Compound  Space group  System  Functional  Result  lab value
Cu2HgGeSeTe3  #8  biaxially strained by +2.4% in the (001) plane  r2SCAN meta-GGA  length of lattice vector a 8.816 Å; b 8.835 Å; c-axis lattice parameter 7.165 Å; mass density 6.458 g/cm3; average nearest-neighbor distance 2.539 Å; shortest center-to-vertex distance in the Hg coordination polyhedron 2.803 Å  -
Nb3Ir  Pm-3n  -2.4% biaxial strain in the (111) plane  r2SCAN meta-GGA  length of lattice vector a 5.110 Å; mass density 11.74 g/cm3; average nearest-neighbor distance 2.620 Å; shortest center-to-vertex distance in the Nb coordination polyhedron 2.555 Å; d_max from Nb to its first coordination shell 3.212 Å; relative change in the (111) interplanar spacing 2.538 %  unstrained Nb3Ir (A15, Pm-3n): a = 5.133 Å; unstrained Nb3Ir (Pm-3n): density 11.52 g/cm³
CsLaCdTe3  #63  -  HSE06 hybrid DFT  length of lattice vector a 4.688 Å; b 17.22 Å; c-axis lattice parameter 12.26 Å; mass density 5.147 g/cm3; average nearest-neighbor distance 3.086 Å  a = 4.639, b = 16.702, c = 12.168 Å (293 K, diffraction, on the paper's own axes), density 5.404 g/cm³ (orthorhombic, calculated from X-ray cell)
MgNi2  #62  -  r2SCAN meta-GGA  length of lattice vector a 5.143 Å; b 3.742 Å; c-axis lattice parameter 7.688 Å; mass density 6.361 g/cm3; average nearest-neighbor distance 2.478 Å  -
FeNb2S6  #8  -1.6% [010] uniaxial strain  HSE06+D3  length of lattice vector a 5.563 Å; b 9.425 Å; c-axis lattice parameter 6.426 Å; mass density 4.460 g/cm3; average nearest-neighbor distance 2.319 Å; shortest center-to-vertex distance in the Fe coordination polyhedron 2.290 Å  -
Ti4CrMoCo2  #123  -  r2SCAN meta-GGA  length of lattice vector a 4.318 Å; c-axis lattice parameter 6.149 Å; mass density 6.622 g/cm3; average nearest-neighbor distance 2.636 Å  -
WIn2OF5  I4mm  -  r2SCAN meta-GGA  length of lattice vector a 5.964 Å; c-axis lattice parameter 9.357 Å; mass density 5.233 g/cm3; average nearest-neighbor distance 2.110 Å; shortest center-to-vertex distance in the O coordination polyhedron 1.739 Å; d_max from O to its first coordination shell 1.739 Å  -
Mo2SSe3  P3m1  -1.5% biaxial strain in the (0001) plane  r²SCAN+D3(BJ)  length of lattice vector a 3.219 Å; c-axis lattice parameter 12.91 Å; mass density 6.606 g/cm3; average nearest-neighbor distance 2.476 Å; shortest center-to-vertex distance in the Mo coordination polyhedron 2.404 Å; d_max from Mo to its first coordination shell 2.518 Å  -
WRu2Pt  #38  biaxially strained by -1% in the (001) plane  r2SCAN meta-GGA  length of lattice vector a 3.804 Å; b 7.708 Å; c-axis lattice parameter 7.885 Å; mass density 16.69 g/cm3; average nearest-neighbor distance 2.636 Å; shortest center-to-vertex distance in the W coordination polyhedron 2.576 Å  -
CsAlAsH  #156  biaxially strained by +0.8% in the (0001) plane  HSE06 hybrid DFT  length of lattice vector a 4.178 Å; c-axis lattice parameter 6.641 Å; mass density 3.901 g/cm3; average nearest-neighbor distance 2.156 Å; shortest center-to-vertex distance in the As coordination polyhedron 2.520 Å; d_max from As to its first coordination shell 2.520 Å  -
Ag5SbS4  #12  -  r2SCAN meta-GGA  length of lattice vector a 16.05 Å; b 3.915 Å; c-axis lattice parameter 6.585 Å; mass density 6.513 g/cm3; average nearest-neighbor distance 2.567 Å; interaxial angle β in the conventional cell 103.5 degrees  Ag5SbS4 (stephanite, Cmc21): density 6.2 g/cm³ (specific gravity of mineral)
In4HgTe3  #13  -  r2SCAN meta-GGA  length of lattice vector a 7.682 Å; b 8.806 Å; c-axis lattice parameter 7.543 Å; mass density 7.183 g/cm3; average nearest-neighbor distance 3.075 Å; interaxial angle β in the conventional cell 109.1 degrees  -
Hf2NbFe4Ge4  #71  in the ferromagnetic phase  r2SCAN meta-GGA  length of lattice vector a 3.951 Å; b 6.560 Å; c-axis lattice parameter 12.76 Å; mass density 9.678 g/cm3; average nearest-neighbor distance 2.480 Å  -
SrAg2Se2  #15  -  GGA-PBEsol  length of lattice vector a 5.041 Å; b 15.63 Å; c-axis lattice parameter 6.119 Å; mass density 6.359 g/cm3; average nearest-neighbor distance 2.681 Å; interaxial angle β in the conventional cell 91.54 degrees  -
Sc4GeSe3  #65  -  r2SCAN meta-GGA  length of lattice vector a 7.777 Å; b 10.97 Å; c-axis lattice parameter 3.867 Å; mass density 4.925 g/cm3; average nearest-neighbor distance 2.700 Å  -
K6ZnCdH10  I-42m  +1% biaxial strain in the (001) plane  r2SCAN meta-GGA  length of lattice vector a 7.603 Å; c-axis lattice parameter 11.34 Å; mass density 2.141 g/cm3; average nearest-neighbor distance 2.172 Å; shortest center-to-vertex distance in the H coordination polyhedron 1.652 Å; d_max from H to its first coordination shell 2.834 Å  -
Rh8Co  #139  at 4 GPa  GGA-PBEsol  length of lattice vector a 7.931 Å; c-axis lattice parameter 3.736 Å; mass density 12.47 g/cm3; average nearest-neighbor distance 2.620 Å; shortest center-to-vertex distance in the Co coordination polyhedron 2.626 Å; d_max from Co to its first coordination shell 2.628 Å  -
AuInGeSe2S2  #5  -1.6% [100] uniaxial strain  HSE06 hybrid DFT  length of lattice vector a 7.771 Å; b 11.00 Å; c-axis lattice parameter 5.557 Å; mass density 5.853 g/cm3; average nearest-neighbor distance 2.347 Å; shortest center-to-vertex distance in the Ge coordination polyhedron 2.233 Å  -
Sn3PtSSe7  #8  -  r²SCAN+rVV10  length of lattice vector a 24.89 Å; b 3.776 Å; c-axis lattice parameter 6.529 Å; mass density 6.355 g/cm3; average nearest-neighbor distance 2.602 Å; interaxial angle β in the conventional cell 104.7 degrees  -
Hf2ZrTiN4  #12  -2% [100] uniaxial strain  r2SCAN meta-GGA  length of lattice vector a 10.28 Å; b 3.191 Å; c-axis lattice parameter 5.512 Å; mass density 10.29 g/cm3; average nearest-neighbor distance 2.200 Å; shortest center-to-vertex distance in the Zr coordination polyhedron 2.264 Å  -
Ti2Ir  #227  -  r2SCAN meta-GGA  length of lattice vector a 11.64 Å; mass density 9.700 g/cm3; average nearest-neighbor distance 2.585 Å; shortest center-to-vertex distance in the Ir coordination polyhedron 2.581 Å; d_max from Ir to its first coordination shell 2.606 Å  -
Ti6P2O  #12  -  r2SCAN meta-GGA  length of lattice vector a 9.835 Å; b 3.282 Å; c-axis lattice parameter 7.687 Å; mass density 4.889 g/cm3; average nearest-neighbor distance 2.270 Å; interaxial angle β in the conventional cell 91.23 degrees  -
Rh5Al3  #65  biaxially strained by -0.5% in the (001) plane  r2SCAN meta-GGA  length of lattice vector a 6.348 Å; b 8.250 Å; c-axis lattice parameter 4.111 Å; mass density 9.186 g/cm3; average nearest-neighbor distance 2.561 Å; shortest center-to-vertex distance in the Al coordination polyhedron 2.505 Å  -
Mg2Hg3S4Se  #44  -  HSE06 hybrid DFT  length of lattice vector a 4.168 Å; b 4.173 Å; c-axis lattice parameter 29.08 Å; mass density 5.631 g/cm3; average nearest-neighbor distance 2.513 Å  -